First-principles data

thortveitite-type In2Ge2O7
functional: PBEsol
formation enthalpy: -1.72 eV atom⁻¹

NaCl-type ScSe
functional: PET-OMat-S (machine-learned potential)
formation enthalpy: -1.58 eV atom⁻¹

Mo1 Se1 Te1 (No. 6)
functional: PET-MAD-S 1.6 (machine-learned potential)
remark: doubtful: it includes the strain energy of another functional's geometry
formation enthalpy: -0.42 eV atom⁻¹

I-Cu2WS4, 2D sheet, 1-layer slab
functional: rev-vdW-DF2
formation enthalpy: -0.45 eV atom⁻¹

NaBiS2 (R-3m)
functional: r2SCAN
remark: doubtful: it includes the strain energy of another functional's geometry
formation enthalpy: -0.88 eV atom⁻¹

Ge2 Si4 Ta1 Ti2 (No. 3)
functional: PBE
formation enthalpy: -0.46 eV atom⁻¹

MgZnO2 (P3m1)
functional: PBE+D3
remark: doubtful: it includes the strain energy of another functional's geometry
formation enthalpy: -2.05 eV atom⁻¹

ordered Mg0.5Zn0.5GeO3 (No. 146)
functional: r2SCAN
formation enthalpy: -2.05 eV atom⁻¹

Cs2SiAs2 (Ibam)
functional: PBEsol
formation enthalpy: -0.49 eV atom⁻¹

ordered GeS0.5Se0.5 (No. 11)
functional: LDA
formation enthalpy: -0.30 eV atom⁻¹

Ge1 N2 Zn1 (No. 166)
functional: PET-MAD-S 1.6 (machine-learned potential)
formation enthalpy: 0.08 eV atom⁻¹

CuGaS2 (Pmn21)
functional: PET-MAD-S 1.6 (machine-learned potential)
formation enthalpy: -0.65 eV atom⁻¹

As2 Mn1 Ni1 O6 (No. 160)
functional: LDA
formation enthalpy: -1.36 eV atom⁻¹

Ag5AuIn2 (C222)
functional: PBEsol
formation enthalpy: -0.09 eV atom⁻¹

ordered PbS0.8Te0.2 (No. 12)
functional: PET-OMat-S (machine-learned potential)
formation enthalpy: -0.51 eV atom⁻¹

1T-TaS2 (No. 164)
functional: PBE+D3(BJ)
formation enthalpy: -1.17 eV atom⁻¹
observed: TaS2 (hexagonal): formation enthalpy = -354 kJ/mol (298 K)

CuGaI4 (C2/m)
functional: LDA
formation enthalpy: -0.70 eV atom⁻¹

Ba1 F7 H1 Sr3 (No. 38)
functional: LAK
remark: doubtful: it includes the strain energy of another functional's geometry
formation enthalpy: -3.84 eV atom⁻¹

bismuth selenide (Bi3Se4) (No. 166)
functional: r2SCAN
remark: doubtful: it includes the strain energy of another functional's geometry
formation enthalpy: -0.32 eV atom⁻¹
observed: formation enthalpy = -204.5 kJ/mol (powder, 298 K, EMF of concentration cells)

sulvanite-type Cu3TaS4 (No. 215)
functional: r2SCAN
formation enthalpy: -0.74 eV atom⁻¹

scandium indium oxide (Sc5InO9) (No. 8)
functional: PBEsol
formation enthalpy: -3.23 eV atom⁻¹

vanadium tin sulfide (VSnS4) (No. 12), 2D sheet, 1-layer slab
functional: PBE+D3(BJ)
formation enthalpy: -0.56 eV atom⁻¹

ordered AlP0.75As0.25 (No. 160)
functional: r2SCAN
remark: doubtful: it includes the strain energy of another functional's geometry
formation enthalpy: -0.71 eV atom⁻¹

ordered Bi2In0.5Ga0.5SbTe6 (No. 6)
functional: PBE+D3(BJ)
formation enthalpy: -0.19 eV atom⁻¹